Ga5Al3N8 (Cm) (-1.2% biaxial strain in the (001) plane) was studied in HSE06@PBE, where its theoretical min. direct gap equals 3.915 eV.
O7Sc2Si2 (P21/m) (using the Y2Si2O7 cell parameters) was studied in HSE, where its theoretical min. direct gap equals 6.031 eV.
Within HSE03, a two-dimensional structure of InSbSeTe2 is found to have a theoretical min. direct gap of 1.048 eV.
Within GW (G0W0@LDA), AgNbO3 (Pm-3m) (on the lattice of NaNbO3) is found to have a theoretical min. direct gap of 2.939 eV. As measured, AgNbO3 (Pbcm) has an optical gap of 2.8 eV (roughly, at an unstated temperature, by optical absorption, on a polycrystal).
InAl3As4 (Pm) (at 0.5 GPa) was studied in HSE06@PBE, where its theoretical min. direct gap equals 1.998 eV.
F6RbSb (R-3) was studied in PBE0@PBE, where its theoretical min. direct gap equals 8.275 eV.
PdBrCl (Cc) (+2% uniaxial strain along [100]) was studied in HSE06@PBE, where its theoretical min. direct gap equals 2.421 eV.
Within LAK, AlGa5PSb5 (Cm) is found to have a theoretical min. direct gap of 0.150 eV.
O8ScSi2Ta (I-4m2) was studied in GGA-PBEsol, where its theoretical min. direct gap equals 3.938 eV.
Within GGA-PBEsol, Pb7S5Te2 (C2/m) (uniaxial strain ∥ [010]: -1.5%) (remark: doubtful: the gap is so narrow that the bands may be crossed or inverted) is found to have a theoretical min. direct gap of 0.221 eV.
Within revPBE, BaSr2TiMoO8 (R3m) is found to have a theoretical min. direct gap of 2.838 eV.
FInO (Fddd) (+1.5% equibiaxial strain in (010), other strain components zero) was studied in GGA-PBE, where its theoretical min. direct gap equals 1.184 eV.
Within GW (G0W0@PBE), Si3Sn (P-4m2) (under uniaxial strain of +2.25% in the [110] direction, other dimensions fixed) is found to have a theoretical min. direct gap of 0.774 eV.
Within PBE0, O2Sn (P42/nmc) is found to have a theoretical min. direct gap of 3.513 eV. Measurements on O2Sn (P42/mnm) find a band gap of 3.6 eV (300 K, optical).
w-AlN ((0001) plane strained biaxially by -2%) was studied in GW (G0W0@LDA), where its theoretical min. direct gap equals 6.052 eV. Measurements on unstrained AlN (2H, P63mc) find a band gap of 6.2 eV (300 K).
Within HSEsol, InGaTe2 (I222) (-3% biaxial strain in the (001) plane) is found to have a theoretical min. direct gap of 0.323 eV.